Computed values

- orthorhombic tridymite (SiO2) in C2221: DFT (LDA) atomic volume 13.2 Å3/atom [observed: volume 15.08 Å³/atom (diffraction)]
- W$_2$MoO$_9$ in P$\bar{3}$m1, +0.8% uniaxial strain parallel to [0001]: DFT-PBE calculated VBM–CBM gap 0.25 eV